## Li2CaO2 in P-3m1
DD-r2SCANH results
computed band gap: 7.67 eV

## cadmium metagermanate ilmenite
DD-r2SCANH with spin-orbit coupling results
computed band gap: 4.40 eV

## HgZnSeS in P3m1
DD-RSH-CAM with spin-orbit coupling results
computed band gap: 1.58 eV

## wolframite-type gallium tantalate
DD-r2SCANH with spin-orbit coupling results
computed band gap: 5.98 eV
observed: band gap = 4.61 eV (powder, diffuse reflectance)

## F8SbTl in Cmmm, orthorhombic
optB86b-vdW results
computed band gap: 2.89 eV

## TlCdCl3 in Cmcm
HSE06 results
computed band gap: 4.45 eV

## CaF6Li2Mg in I4_1/acd, tetragonal
r2SCAN results
computed band gap: 8.19 eV

## Ba3Er2O5Te in P4/mmm, tetragonal
HSE06 results
remark: 4f levels left out
computed band gap: 3.03 eV

## copper(I) perrhenate in I-4, tetragonal
DD-r2SCANH with spin-orbit coupling results
computed band gap: 2.89 eV

## Cl8IrPt in C222, orthorhombic
HSE06 results
computed band gap: 2.36 eV

## IrPTe in Pca2_1, orthorhombic
HSE06+D3 results
computed band gap: 1.30 eV

## Br4Cl2InTl in C2, monoclinic
HSE06 results
computed band gap: 2.68 eV

## Cl2Hg3O2 in P2_1/c, monoclinic
r2SCAN results
computed band gap: 0.57 eV

## GePSTl in Pmn2_1, orthorhombic
HSE06 results
computed band gap: 1.14 eV

## Li5O6Re in C2/m, monoclinic
HSE06 results
computed band gap: 3.62 eV

## beryllium molybdate in P3_121, trigonal
r2SCAN results
computed band gap: 4.55 eV